PBE+D3(BJ) gives an atomically thin sheet of PtSe2 (two monolayers stacked with a 180° twist, selenium above selenium) a lattice constant a of 3.704 Å, an avg. NN distance rNN of 2.516 Å, a vertical distance between the top and bottom atoms of 8.896 Å and a vertical separation of the two layer centers of 6.240 Å. DFT-LDA predicts that NbWS3Te (space group #156) (superlattice with 1/1 periodicity) (remark: doubtful) has an electronic DOS in a window of about ±0.4 eV centered on the Fermi energy of 0.511 states/eV per atom. r2SCAN meta-GGA gives HfTiCN (space group P3m1) a formation energy from the elements of -1.34 eV per atom. rSCAN gives an atomically thin sheet of PtO2 (bilayer, parallel stacking, O above subsurface O) a calculated band-gap energy of 1.79 eV. PET-MAD-S 1.6 (machine-learned potential) gives InGaSbBi (space group #160) (superlattice with 2/2 periodicity) a formation energy from the elements of -0.12 eV per atom. PBE+D3(BJ) gives ordered ZrSSe0.5Te0.5 (space group #156) an atomic volume of 24.5 A^3/atom. DFT (PBE) predicts that cubic SrTiO3 (space group #221) has an atomic volume of 12.3 A^3/atom. In experiments on it, the volume is 11.91 Å³/atom (diffraction). DFT (PBE) gives HfZrCN (space group #156) (superlattice with 4/4 periodicity) an electronic DOS in a window of about ±0.4 eV centered on the Fermi energy of 0.250 states/eV per atom. DFT-LDA predicts that ZrSnSSe3 (space group #156) (superlattice with 1/1 periodicity) has an atomic volume of 23.7 A^3/atom. DFT (PBEsol) predicts that ordered HfSi0.5Ge0.5O4 (space group #65) (superlattice with 2/2 periodicity) has an average bond length from Ge to its 6 closest atoms of 1.935 Å. r2SCAN meta-GGA predicts that SrNaIn2 (space group #225) has an atomic volume of 29.8 A^3/atom. DFT (PBEsol) gives Th2Sn3Bi3 (space group R-3m) (1 + 1 superlattice) an atomic volume of 27.5 A^3/atom. PET-OMat-S (machine-learned potential) gives ordered Zn0.25Cd0.25Hg0.5S0.5Te0.5 (space group #156) (superlattice with 1/1 periodicity) an atomic volume of 29.9 A^3/atom. r2SCAN meta-GGA predicts that CdNiS2 (space group #156) has an electronic DOS in a window of about ±0.4 eV centered on the Fermi energy of 0.420 states/eV per atom, a spin polarisation of the electronic states near the Fermi level of -45.76 % and a largest local magnetic moment (spin contribution) of 1.213 Bohr magnetons. rSCAN predicts that Cs2PtC2 (space group #164) has a calculated band-gap energy of 1.33 eV. SevenNet-0 (machine-learned potential) gives LaLuTa2O8 (space group #5) (superlattice with 1/1 periodicity) a θD from elastic constants of 364.9 K. PET-OMAD-S (machine-learned potential) gives TiMoSi2 (space group #187) an atomic volume of 14.6 A^3/atom. MACE-MPA-0 (machine-learned potential) predicts that AgAuPdSn (space group #31) has an atomic volume of 18.4 A^3/atom. revPBE gives PdPtGeSi (space group #31) (superlattice with 2/2 periodicity) an electronic DOS in a window of about ±0.4 eV centered on the Fermi energy of 0.261 states/eV per atom. SevenNet-0 (machine-learned potential) predicts that B2TaNbO8 (space group Pmma) (2 + 2 superlattice) has a formation energy from the elements of -2.62 eV per atom. PW91 predicts that gamma-TiAl (space group #123) (superlattice with 1/1 periodicity) has a c-axis resistivity–mean free path product of 10.40 10⁻¹⁶ Ω m². DFT-LDA gives ordered In0.5Ga0.5Sb0.75P0.25 (space group #111) (superlattice with 2/2 periodicity) an electronic DOS in a window of about ±0.4 eV centered on the Fermi energy of 0.056 states/eV per atom. HSE06@PBE gives WZ GaAs a calculated band-gap energy of 1.25 eV. When GaAs (sphalerite, F-43m) is measured, the band gap is 1.43 eV (at Γ). r2SCAN meta-GGA predicts that MnFeCoNi2 (space group Pm) (1 + 1 superlattice) has a magnetization M of 1.93 μB per atom.